DFT results

β-B2HfO5 / HSE06@PBE / theoretical smallest direct gap: 6.599 eV
AuCu5Sn4Bi2 (Cm), -1.5% biaxial strain in the (001) plane / PET-OMAD-S (machine-learned potential) / energy relative to the unstrained cell: 3.720 meV/atom / mean in-plane stress, positive in tension: -1.999 GPa
CdNa2O4Sn (P-6m2) / GGA-PBE / density: 4.711 g/cm³ / mean distance to the nearest neighbour: 2.127 Å / lattice constant a: 3.827 Å / lattice constant c: 9.481 Å / mean distance from the Cd site to its 3 nearest neighbours: 2.209 Å
GeNiRu3Si3 (Pm) / PW91 / formation energy: -0.43 eV/atom
Ba3Nb2O12SrZr2 (I4mm), +0.5% strain applied along the [001] axis / r2SCAN meta-GGA / density of states within about 0.4 eV of the Fermi level: 0.202 states/eV per atom
Fe2Rh2In2Pb3 (Fmmm) / GGA-PBE / largest spin moment on one atom: 2.540 μB
InN3ScY (P3m1) / GGA-PBEsol / mean electron effective mass: 0.46 m_e
AgCu2Sn (Amm2) / GGA-PBEsol / lattice constant a: 4.374 Å / lattice constant b: 5.664 Å / lattice constant c: 9.957 Å / density: 9.523 g/cm³ / mean distance to the nearest neighbour: 2.686 Å / shortest distance from Ag to its first shell of neighbours: 2.700 Å
AgFeGeMn (F-43m) / GGA-PBEsol / formation energy: 0.28 eV/atom
AuSbSn8 (C222), (001) in-plane biaxial strain of -1.6% / r2SCAN meta-GGA / lattice constant a: 6.414 Å / lattice constant b: 12.33 Å / lattice constant c: 6.888 Å / density: 7.732 g/cm³ / mean distance to the nearest neighbour: 2.929 Å / shortest distance from Au to its first shell of neighbours: 2.878 Å
HfZrSe2Te2 (P2/m), +1.2% uniaxial strain along [001] / revTPSS / density of states within about 0.2 eV of the Fermi level: 0.137 states/eV per atom
InGaN2 (P3m1), +1.5% biaxial strain in the (10-10) plane, other dimensions held / PET-MAD-S 1.6 (machine-learned potential) / energy relative to the unstrained cell: 7.055 meV/atom / mean in-plane stress, positive in tension: 5.369 GPa
GaAlPSb (P3m1), +2.25% shear strain between [1-100] and [0001] / GGA-PBEsol (remark: without LO-TO splitting) / highest zone-center phonon frequency: 416 cm-1
CdPbSSe (Pmm2) / GGA-PBE / formation energy: -0.47 eV/atom
CoIn8Y2 (P4/mmm) / GGA-PBE / theoretical band gap: 0.00 eV; vs experimental value: band gap = 0 eV (a metal, no gap)
HfO8Zr3 (P4/mmm), under an applied pressure of 5 GPa / GGA-PBEsol / lattice constant a: 3.552 Å / lattice constant c: 10.05 Å / density: 7.596 g/cm³ / mean distance to the nearest neighbour: 2.173 Å